{"compound": "SrRh6Sn3As", "space_group": "P-6m2", "method": "PET-OMAD-S (machine-learned potential)", "Hill shear modulus [GPa]": 64.74, "Young's modulus E in the Hill approximation [GPa]": 170.1, "single-crystal elastic constant C11 [GPa]": 230.9, "single-crystal elastic constant C12 [GPa]": 115.0, "single-crystal elastic constant C13 [GPa]": 116.0, "single-crystal elastic constant C33 [GPa]": 214.7}
{"compound": "Ir4Mg3Si", "space_group": "I4/mmm", "system": "on the lattice of Ir4Zn3Si", "method": "PET-MAD-S 1.6 (machine-learned potential)", "Hill shear modulus [GPa]": 125.2, "Young's modulus E in the Hill approximation [GPa]": 315.7, "single-crystal elastic constant C11 [GPa]": 402.4, "single-crystal elastic constant C12 [GPa]": 135.1, "single-crystal elastic constant C13 [GPa]": 142.0, "single-crystal elastic constant C33 [GPa]": 345.8}
{"compound": "BaMgPH", "space_group": "P4/nmm", "method": "SevenNet-0 (machine-learned potential)", "Hill shear modulus [GPa]": 18.96, "Young's modulus E in the Hill approximation [GPa]": 49.34, "single-crystal elastic constant C11 [GPa]": 83.27, "single-crystal elastic constant C12 [GPa]": 25.12, "single-crystal elastic constant C13 [GPa]": 26.90, "single-crystal elastic constant C33 [GPa]": 54.39}
{"compound": "RhPdNi2Ga2", "space_group": "P4mm", "method": "PET-OMat-S (machine-learned potential)", "Hill shear modulus [GPa]": 29.80, "Young's modulus E in the Hill approximation [GPa]": 84.16, "single-crystal elastic constant C11 [GPa]": 173.7, "single-crystal elastic constant C12 [GPa]": 157.1, "single-crystal elastic constant C13 [GPa]": 136.0, "single-crystal elastic constant C33 [GPa]": 237.3}
{"compound": "ZnHfN2", "space_group": "P3m1", "method": "GGA-PBEsol", "Hill shear modulus [GPa]": 92.24, "Young's modulus E in the Hill approximation [GPa]": 240.3, "single-crystal elastic constant C11 [GPa]": 384.7, "single-crystal elastic constant C12 [GPa]": 134.2, "single-crystal elastic constant C13 [GPa]": 103.2}
{"compound": "KMg4Sb3", "space_group": "R-3m", "method": "MACE-MPA-0 (machine-learned potential)", "Hill shear modulus [GPa]": 12.94, "Young's modulus E in the Hill approximation [GPa]": 32.96, "single-crystal elastic constant C11 [GPa]": 51.32, "single-crystal elastic constant C12 [GPa]": 26.70, "single-crystal elastic constant C13 [GPa]": 11.74, "single-crystal elastic constant C33 [GPa]": 30.19}
{"compound": "SrCu2Ga2", "space_group": "P4/nmm", "method": "MACE-MPA-0 (machine-learned potential)", "Hill shear modulus [GPa]": 11.53, "Young's modulus E in the Hill approximation [GPa]": 32.35, "single-crystal elastic constant C11 [GPa]": 98.06, "single-crystal elastic constant C12 [GPa]": 20.44, "single-crystal elastic constant C13 [GPa]": 46.73, "single-crystal elastic constant C33 [GPa]": 78.35}
{"compound": "Ta3MoSi2", "space_group": "Fmm2", "method": "PET-MAD-S 1.6 (machine-learned potential)", "Hill shear modulus [GPa]": 112.5, "Young's modulus E in the Hill approximation [GPa]": 281.0, "ν_VRH": 0.249, "polycrystalline longitudinal sound velocity [km/s]": 5.214, "polycrystalline transverse sound velocity [km/s]": 3.014, "Debye temperature from elastic constants [K]": 399.2}
{"compound": "Y4HfNi5", "space_group": "P4/mmm", "method": "MACE-MPA-0 (machine-learned potential)", "Hill shear modulus [GPa]": 28.70, "Young's modulus E in the Hill approximation [GPa]": 77.32, "single-crystal elastic constant C11 [GPa]": 143.6, "single-crystal elastic constant C12 [GPa]": 60.22, "single-crystal elastic constant C13 [GPa]": 53.14, "single-crystal elastic constant C33 [GPa]": 139.3}
{"compound": "BaSbAsO6", "space_group": "P312", "method": "MACE-MPA-0 (machine-learned potential)", "Hill shear modulus [GPa]": 47.10, "Young's modulus E in the Hill approximation [GPa]": 120.8, "single-crystal elastic constant C11 [GPa]": 221.7, "single-crystal elastic constant C12 [GPa]": 94.45, "single-crystal elastic constant C13 [GPa]": 40.85, "single-crystal elastic constant C33 [GPa]": 109.2}
{"compound": "ordered Cd0.75Hg0.25Se0.625Te0.375", "space_group": "P3m1", "method": "PET-OMAD-S (machine-learned potential)", "Hill shear modulus [GPa]": 13.49, "Young's modulus E in the Hill approximation [GPa]": 36.86, "single-crystal elastic constant C11 [GPa]": 64.77, "single-crystal elastic constant C12 [GPa]": 39.76, "single-crystal elastic constant C13 [GPa]": 31.86, "single-crystal elastic constant C33 [GPa]": 76.82}
{"compound": "aluminum monosulfide", "space_group": "P-3m1", "method": "rev-vdW-DF2", "Hill shear modulus [GPa]": 19.74, "Young's modulus E in the Hill approximation [GPa]": 49.58, "single-crystal elastic constant C11 [GPa]": 108.9, "single-crystal elastic constant C12 [GPa]": 29.20, "single-crystal elastic constant C13 [GPa]": 11.01}
{"compound": "GaAl5SbAs5", "space_group": "Pmm2", "method": "PET-OMAD-S (machine-learned potential)", "Hill shear modulus [GPa]": 34.69, "Young's modulus E in the Hill approximation [GPa]": 87.85, "ν_VRH": 0.266, "theoretical Vickers hardness (Hv, empirical model) [GPa]": 5.238, "polycrystalline longitudinal sound velocity [km/s]": 5.168, "polycrystalline transverse sound velocity [km/s]": 2.917}
{"compound": "Ag2MgSnSTe3", "space_group": "Cc", "system": "fixed Ag2CdSnSTe3 cell", "method": "PET-OMAD-S (machine-learned potential)", "Hill shear modulus [GPa]": 13.18, "Young's modulus E in the Hill approximation [GPa]": 35.56, "ν_VRH": 0.349, "polycrystalline longitudinal sound velocity [km/s]": 3.275, "polycrystalline transverse sound velocity [km/s]": 1.578, "Debye temperature from elastic constants [K]": 169.3}
{"compound": "MoNi2Cu", "space_group": "P4/mmm", "method": "PET-OMat-S (machine-learned potential)", "Hill shear modulus [GPa]": 79.48, "Young's modulus E in the Hill approximation [GPa]": 208.9, "single-crystal elastic constant C11 [GPa]": 317.1, "single-crystal elastic constant C12 [GPa]": 100.9, "single-crystal elastic constant C13 [GPa]": 156.5, "single-crystal elastic constant C33 [GPa]": 231.1}
{"compound": "Cu2HgGeOTe3", "space_group": "Cm", "method": "MACE-MPA-0 (machine-learned potential)", "Hill shear modulus [GPa]": 13.86, "Young's modulus E in the Hill approximation [GPa]": 37.33, "ν_VRH": 0.347, "polycrystalline longitudinal sound velocity [km/s]": 2.997, "polycrystalline transverse sound velocity [km/s]": 1.450, "Debye temperature from elastic constants [K]": 165.6}
{"compound": "MgInAlTe4", "space_group": "I-4", "method": "PET-OMAD-S (machine-learned potential)", "Hill shear modulus [GPa]": 14.40, "Young's modulus E in the Hill approximation [GPa]": 35.01, "single-crystal elastic constant C11 [GPa]": 35.89, "single-crystal elastic constant C12 [GPa]": 17.12, "single-crystal elastic constant C13 [GPa]": 14.33, "single-crystal elastic constant C33 [GPa]": 25.32}
{"compound": "ZnCd3STe3", "space_group": "P3m1", "method": "PET-OMat-S (machine-learned potential)", "Hill shear modulus [GPa]": 5.91, "Young's modulus E in the Hill approximation [GPa]": 16.86, "single-crystal elastic constant C11 [GPa]": 42.25, "single-crystal elastic constant C12 [GPa]": 40.34, "single-crystal elastic constant C13 [GPa]": 26.26, "single-crystal elastic constant C33 [GPa]": 73.04}
{"compound": "In4Al2PAs5", "space_group": "P3m1", "method": "GAM", "Hill shear modulus [GPa]": 30.49, "Young's modulus E in the Hill approximation [GPa]": 75.60, "single-crystal elastic constant C11 [GPa]": 92.68, "single-crystal elastic constant C12 [GPa]": 30.99, "single-crystal elastic constant C13 [GPa]": 19.96, "single-crystal elastic constant C33 [GPa]": 108.5}
{"compound": "ordered Mg0.5Cd0.25Hg0.25Se", "space_group": "I-42m", "method": "DFT-LDA", "Hill shear modulus [GPa]": 13.44, "Young's modulus E in the Hill approximation [GPa]": 37.25, "single-crystal elastic constant C11 [GPa]": 67.35, "single-crystal elastic constant C12 [GPa]": 51.21, "single-crystal elastic constant C13 [GPa]": 48.82}
{"compound": "Ag3BiO4", "space_group": "P-43m", "method": "MACE-MPA-0 (machine-learned potential)", "Hill shear modulus [GPa]": 9.40, "Young's modulus E in the Hill approximation [GPa]": 26.84, "single-crystal elastic constant C11 [GPa]": 72.26, "single-crystal elastic constant C12 [GPa]": 57.00, "single-crystal elastic constant C44 [GPa]": 10.80, "ν_VRH": 0.428}
{"compound": "Pt2Cu3Al2", "space_group": "R3m", "method": "EAM (force field)", "remark": "doubtful: it relaxed to a cell whose proportions differ from the given one's by over 8%", "Hill shear modulus [GPa]": 39.88, "Young's modulus E in the Hill approximation [GPa]": 108.6, "single-crystal elastic constant C11 [GPa]": 209.1, "single-crystal elastic constant C12 [GPa]": 113.4, "single-crystal elastic constant C13 [GPa]": 84.90, "single-crystal elastic constant C33 [GPa]": 200.2}
{"compound": "HfVO4", "space_group": "I4_1md", "method": "MACE-MPA-0 (machine-learned potential)", "Hill shear modulus [GPa]": 88.44, "Young's modulus E in the Hill approximation [GPa]": 231.0, "single-crystal elastic constant C11 [GPa]": 388.1, "single-crystal elastic constant C12 [GPa]": 52.76, "single-crystal elastic constant C13 [GPa]": 140.6, "single-crystal elastic constant C33 [GPa]": 342.1}
{"compound": "MnFe2Co3", "space_group": "C2/m", "method": "MACE-MPA-0 (machine-learned potential)", "Hill shear modulus [GPa]": 69.35, "Young's modulus E in the Hill approximation [GPa]": 181.7, "ν_VRH": 0.310, "polycrystalline longitudinal sound velocity [km/s]": 5.519, "polycrystalline transverse sound velocity [km/s]": 2.894, "Debye temperature from elastic constants [K]": 427.2}
{"compound": "SnPb2S3", "space_group": "P-3m1", "method": "r2SCAN meta-GGA", "Hill shear modulus [GPa]": 32.78, "Young's modulus E in the Hill approximation [GPa]": 82.71, "single-crystal elastic constant C11 [GPa]": 98.90, "single-crystal elastic constant C12 [GPa]": 30.15, "single-crystal elastic constant C13 [GPa]": 44.03}
{"compound": "ordered Cd0.2Hg0.6Zn0.2Te", "space_group": "R3m", "method": "MACE-MPA-0+D3(BJ) (machine-learned potential)", "Hill shear modulus [GPa]": 12.99, "Young's modulus E in the Hill approximation [GPa]": 35.23, "single-crystal elastic constant C11 [GPa]": 62.69, "single-crystal elastic constant C12 [GPa]": 31.78, "single-crystal elastic constant C13 [GPa]": 26.99, "single-crystal elastic constant C33 [GPa]": 69.61}
{"compound": "face-centered cubic platinum", "method": "EAM (force field)", "Hill shear modulus [GPa]": 37.49, "Young's modulus E in the Hill approximation [GPa]": 107.7, "single-crystal elastic constant C11 [GPa]": 303.6, "single-crystal elastic constant C12 [GPa]": 273.8, "single-crystal elastic constant C44 [GPa]": 68.32, "ν_VRH": 0.437, "experiment": "shear modulus 61 GPa (fcc), Young's modulus 171 GPa (fcc, 293 K, static), C11 347 GPa (cubic, single crystal, 298 K), C12 245.8 GPa (single crystal, 300 K, inelastic X-ray scattering), C44 76.5 GPa (single crystal, 300 K), Poisson's ratio 0.397"}
{"compound": "PtAg2Sn4", "space_group": "C2/m", "method": "PET-OMat-S (machine-learned potential)", "Hill shear modulus [GPa]": 20.83, "Young's modulus E in the Hill approximation [GPa]": 56.55, "ν_VRH": 0.358, "polycrystalline longitudinal sound velocity [km/s]": 3.223, "polycrystalline transverse sound velocity [km/s]": 1.518, "Debye temperature from elastic constants [K]": 178.2}
{"compound": "Li2InGa4", "space_group": "C2/m", "method": "PET-MAD-S 1.6 (machine-learned potential)", "remark": "doubtful: it relaxed to a cell whose proportions differ from the given one's by over 8%", "Hill shear modulus [GPa]": 11.40, "Young's modulus E in the Hill approximation [GPa]": 31.13, "ν_VRH": 0.365, "polycrystalline longitudinal sound velocity [km/s]": 3.205, "polycrystalline transverse sound velocity [km/s]": 1.477, "Debye temperature from elastic constants [K]": 187.3}
{"compound": "GeSnSTe", "space_group": "P21/m", "method": "PET-OMAD-S (machine-learned potential)", "Hill shear modulus [GPa]": 25.53, "Young's modulus E in the Hill approximation [GPa]": 63.86, "ν_VRH": 0.251, "polycrystalline longitudinal sound velocity [km/s]": 3.618, "polycrystalline transverse sound velocity [km/s]": 2.086, "Debye temperature from elastic constants [K]": 236.3}
{"compound": "CdHgZn2Te4", "space_group": "Cm", "method": "Stillinger-Weber (force field)", "Hill shear modulus [GPa]": 18.70, "Young's modulus E in the Hill approximation [GPa]": 49.68, "ν_VRH": 0.328, "polycrystalline longitudinal sound velocity [km/s]": 3.382, "polycrystalline transverse sound velocity [km/s]": 1.709, "Debye temperature from elastic constants [K]": 181.7}
{"compound": "B7N5P2", "space_group": "I-4m2", "method": "PET-MAD-S 1.6 (machine-learned potential)", "Hill shear modulus [GPa]": 225.7, "Young's modulus E in the Hill approximation [GPa]": 527.7, "single-crystal elastic constant C11 [GPa]": 467.2, "single-crystal elastic constant C12 [GPa]": 63.18, "single-crystal elastic constant C13 [GPa]": 205.1, "single-crystal elastic constant C33 [GPa]": 590.3}